half-Heusler MnIrSb in F-43m by r²SCAN (remark: the magnetic order is undecided) → largest atomic moment 3.81 μB, magnetisation 0.70 T, size of the spin polarisation at Fermi level 17 %, lead of parallel spins over the best other order 0.3 meV per magnetic atom [experiment: saturation moment per atom = 1.27 μB (C1_b half-Heusler)]
K4ScTi3Te8 in R-3m by r²SCAN → density 4.54 g/cm³, cohesive energy 3.62 eV/atom
Mg3FeRu3Sb2TeO20 in Cmm2 by r2SCAN, by a search for non-collinear orders → net moment with spins free to turn 3.32 μB per formula unit
Li3MnAl3O7 in R3m by HSE → largest atomic moment 3.72 μB, magnetisation 0.00 T, lead of parallel spins over the best other order -439 meV per magnetic atom
C14 LuRu2 by r²SCAN → energy of formation -0.39 eV per atom
Sc3MgSi in Cmcm by r²SCAN → energy of formation -0.29 eV per atom
Sr2MnWO6 in P21/c by r2SCAN+U → largest atomic moment 4.20 μB, magnetisation 0.00 T, lead of parallel spins over the best other order -9 meV per magnetic atom [experiment: ordered moment = 4.54 μB (for Mn, 2.4 K, neutron powder diffraction)]
Cu3GeSi2O9 in P21/m by r2SCAN+U → energy of formation -1.93 eV per atom